DFT results

compound & space group & system & functional & remark & result & expt. \\
\hline
manganese(IV) oxide (MnO$_{2}$) & Pa$\bar{3}$ & - & DFT-PBEsol & - & volume 8 Å³/atom & MnO2 (P42/mnm): volume = 9.24 Å³/atom (diffraction) \\
Cd$_{8}$Se$_{3}$Te$_{5}$ & Pm & Pm order with 33% unlike pairs & DFT-r2SCAN & - & energy relative to the Pm order with 46% unlike pairs -0.570 meV/atom & - \\
intermetallic IrAg$_{2}$CuAl$_{2}$ & P$\bar{4}$m2 & at 12 GPa & MACE-MPA-0 (machine-learned potential) & - & volume 17 Å³/atom & - \\
BAlN$_{2}$ & P3m1 & - & DFT-r2SCAN & - & electron effective mass 0.49 m_e & - \\
tantalum cobalt nickel silicide (Ta$_{3}$Co$_{2}$NiSi$_{3}$) & P3m1 & - & PET-OMat-S (machine-learned potential) & - & lowest optical phonon at the zone centre (negative if imaginary) 65.85 cm⁻¹ & - \\
hexagonal La2O3 & P-3m1 & +1% biaxial strain in the (0001) plane & GW (G0W0 from PBE) & - & computed band gap 5.3 eV & unstrained La2O3 (P-3m1): band gap = 5.5 eV (optical edge) \\
Al$_{4}$P$_{2}$AsSb & Pmm2 & -2% biaxial strain in the (010) plane & PET-OMat-S (machine-learned potential) & - & lowest optical phonon at the zone centre (negative if imaginary) 68.55 cm⁻¹ & - \\
aluminum indium arsenide (Al$_{3}$InAs$_{4}$) & P$\bar{4}$3m & - & r²SCAN+D3(BJ) & - & computed smallest direct gap 1.903 eV & - \\
In$_{2}$PSb & R3m & +4.5% shear strain between [1-100] and [11-20] & DFT-HSE06 & doubtful: the step to a band edge, which was taken from another method's bands, may not hold here & computed band gap 0.0 eV & - \\
Zn$_{3}$MgSSe$_{3}$ & Pm & +2% biaxial strain in the (001) plane & DFT (LDA) & - & volume 22 Å³/atom & - \\
zirconium tantalum molybdenum carbide (ZrTa$_{2}$Mo$_{3}$C$_{6}$) & P2/m & +1.6% biaxial strain in the (001) plane & DFT-PBEsol & - & computed band gap 0.0 eV & - \\
Sn$_{3}$SiO$_{8}$ & R$\bar{3}$ & +2.4% biaxial strain in the (0001) plane & DFT-PBEsol & - & electron effective mass 0.15 m_e & - \\
bismuth indium tantalum selenide (BiInTa$_{2}$Se$_{8}$) & P2 & at 0.5 GPa & optB88-vdW & - & volume 26 Å³/atom & - \\
CsN2 & I4/mmm & - & DFT-r2SCAN & without LO-TO splitting & highest zone-center phonon 2016 cm-1 & - \\
BePdF6 & R-3 & -3.6% biaxial strain in the (0001) plane & SevenNet-l3i5 (machine-learned potential) & - & energy relative to the unstrained cell 7.716 meV/atom; mean in-plane stress, positive in tension -3.530 GPa & - \\
germanium oxide (GeO$_{2}$) & P6$_{4}$22 & on the lattice of TiO2 & DFT-PBEsol & - & static dielectric constant 7 & unstrained GeO2 (phase not stated): static permittivity = 7.44 (in the basal plane, 298 K, infrared) \\